DFT results

HSE06 fit to orders run on pyrochlore Lu2V2O7, transition: Curie finished: Curie temperature T_C in the mean-field approximation (energy-mapping method, HSE06) = 55 K, HSE06 Weiss constant from a fit to ordered spin states = 55 K, spin-wave bandwidth (HSE06, total-energy mapping) = 38 meV, spin-wave stiffness constant from a fit to HSE06 energies of magnetic configurations = 57 meV Å² [expt.: Curie-Weiss temperature 97.4 K (from the high-temperature magnetic susceptibility, on a powder)]
HSE06 fit to orders run on MgCrF6 (space group R-3), transition: Curie finished: Curie temperature T_C in the mean-field approximation (energy-mapping method, HSE06) = 2 K, HSE06 Weiss constant from a fit to ordered spin states = 2 K, spin-wave bandwidth (HSE06, total-energy mapping) = 1 meV, spin-wave stiffness constant from a fit to HSE06 energies of magnetic configurations = 2 meV Å²